Computed values

Experimentally, NbAs (I41md) has a volume of 17.39 Å³/atom (diffraction).
Q: What does PBE give for NbAs (P6_3mc)?
A: The volume is 20.9 Å³/atom.

Q: What does PET-OMat-S (machine-learned potential) give for PtHf4C4Sn (P3m1)?
A: The lowest optical phonon at the zone centre (negative if imaginary) is 31.54 cm⁻¹.

Task: estimate the PBEsol result for Ga3BP4 (R3m).
Answer: theoretical smallest direct gap 0.702 eV

Task: estimate the PBE result for CoMn (Cmmm) (at 6 GPa).
Answer: density of states within about 0.2 eV of the Fermi level 1.514 states/eV per atom, mean Fermi velocity 2.695 10⁵ m/s, spin polarisation near the Fermi level 5.50 % and largest spin moment on one atom 1.766 μB

Task: estimate the PET-MAD-S 1.6 (machine-learned potential) result for ordered Ga0.25In0.75N (P3m1) (+1.8% shear strain between [11-20] and [0001]).
Answer: energy relative to the unstrained cell 0.818 meV/atom and shear stress 0.969 GPa

Q: What does PET-OMAD-S (machine-learned potential) give for VMoN2 (P-6m2)?
A: The volume is 9.1 Å³/atom.

Q: What does PBEsol give for ZnB4Ge (Pmmm) (at 6 GPa)?
A: The longest distance from Zn to its first shell of neighbours is 2.451 Å and the change in volume is -3.905 %.

In experiments on unstrained TiBaO3 (tetragonal, P4mm), the band gap is 3.2 eV (approximate).
Task: estimate the WC result for rhombohedral TiBaO3 (+1% biaxial strain in the (0001) plane).
Answer: theoretical band gap 2.25 eV